HSE06 hybrid DFT gives Cs₄Au₂AsP (space group Amm2) an atomic volume of 37 Å^3/atom.

TASK predicts that SbGaS₂Se (space group Cmc2₁) has a median of the energy distribution of optical transitions of 5.224 eV.

vdW-DF-C09 gives Hf₃Sn₂Se₇Te₃ (space group P3m1) a calculated band gap of 0.0 eV.

SCAN gives CsSbF4 (space group C2) an effective mass of electrons of 1.29 mₑ.

r2SCAN meta-GGA predicts that TiSiP (space group P4/nmm) (+1% uniaxial strain along [110]) has a density of states N(E) averaged over approximately EF ± 0.2 eV of 0.336 states/eV per atom, a ΔE vs. the undeformed cell of 1.432 meV/atom and a σ_uniaxial (tensile > 0) of 3.134 GPa.

HSE06 hybrid DFT predicts that MnRh2In (space group P4/mmm) (+1% biaxial strain in the (001) plane) has an atomic volume of 16 Å^3/atom.

r2SCAN+rVV10+SOC predicts that Ta₈Co₂AlGa (space group P422) (-1% isotropic strain within the (001) plane) has a density of states N(E) averaged over approximately EF ± 0.4 eV of 0.739 states/eV per atom.

r2SCAN+D3(BJ) predicts that C2HCl5 (space group Pnma) (+1.6% uniaxial strain along [001]) has an effective mass of electrons of 1.75 mₑ.

DFT (PBEsol) predicts that Sn₄Zn₄Se₇Te (space group P3m1) has a formation enthalpy of -0.4 eV per atom.

MACE-MPA-0 (machine-learned potential) predicts that Cd4HgSe5 (space group I-4) has a bulk modulus B0 of 39 GPa.

r2SCAN meta-GGA predicts that Hf3Ge2 (space group P4/mbm) (at 2.5 GPa) has a density of states N(E) averaged over approximately EF ± 0.2 eV of 0.611 states/eV per atom.

HSE06 hybrid DFT gives CaSiF₆ (calcium fluosilicate) (space group R3̄) (remark: doubtful: two programs disagree under PBEsol) an a of 5.500 Å. In the lab, it shows a = 5.35, c = 13.583 Å (laboratory powder X-ray diffraction).

DFT (PBEsol) predicts that MnZnSc₄Se₈ (space group F4̄3m) has an atomic volume of 23 Å^3/atom.

MS1 gives Hf₂CrSi₂ (space group C2/m) (NM calculation) a density of states N(E) averaged over approximately EF ± 0.4 eV of 0.613 states/eV per atom.

HSE06 hybrid DFT predicts that HfPt₂Se₅Te (space group P3m1) (+1.5% equibiaxial strain in (0001), other strain components zero) has a calculated min. direct gap of 1.113 eV.

PET-OMAD-S (machine-learned potential) gives ScSbS₂ (space group C2/c) a formation enthalpy of -1.2 eV per atom.

HSE12s predicts that Ag7Al (space group Pmmm) has a calculated band gap of 0.0 eV.

PBEsol+SOC predicts that L12 FePd₃ has a total magnetic moment per atom of 1.1 μ_B/atom. In the lab, it shows a saturation moment per atom of 1.09 μB (Cu3Au type, 0 K, ordered state).

rMS-RPBEl predicts that Mo₃Pt₃Co₂ (space group Pmm2) (applied [001]–[100] shear of +4.5%) has a total magnetic moment per atom of 0.4 μ_B/atom.

r2SCAN meta-GGA predicts that Mo₂Si (space group P3̄1m) (+0.75% isotropic strain within the (0001) plane) has a relative change in the (0001) interplanar spacing of -0.896 %.

r2SCAN meta-GGA gives BaPdGa₆ (space group P4/mmm) an atomic volume of 20 Å^3/atom.

PBEsol+SOC predicts that YbCoIn₅ (space group P4/mmm) has a density of states N(E) averaged over approximately EF ± 0.2 eV of 0.406 states/eV per atom.

HSE06 hybrid DFT gives GaBN₂ (space group P4̄m2) (ε_[110] = +2%, uniaxial) a mean lateral strain ε_lat of -0.550 %.

DFT (PBEsol) predicts that Cs₃TaSeTe₃ (space group R3m) has an effective mass of electrons of 0.95 mₑ.